Within r²SCAN+rVV10 with independent particles and HSE06's gap, where absorption reaches 1 per μm, CsCdAuS2 (space group #67) (cell and ions relaxed in r2SCAN+rVV10) (remark: by direct transitions alone, 0.28 eV above the indirect gap) is found to have a theoretical optical gap E_opt of 3.36 eV. In the lab, CsCdAuS2 (phase not stated) shows a band gap of 3.0 eV.
Within r²SCAN, BaV2O5(SeO3) (space group #62) is found to have a cohesive energy E_coh of 5.38 eV per atom.
A15 V3Si (space group #223) was studied in RPBE, where its c33 equals 234 GPa, its c44 equals 64.6 GPa and its c66 equals 64.6 GPa. When it is measured, the C44 is 81 GPa (300 K).
InSb-I was studied in r²SCANh (remark: without LO-TO splitting), where its maximum zone-center phonon frequency (no LO-TO splitting) equals 178 cm^-1. In the lab, InSb (F-43m) shows a highest zone-centre phonon of 179.6 cm⁻¹ (zincblende, 300 K, polarized micro-Raman).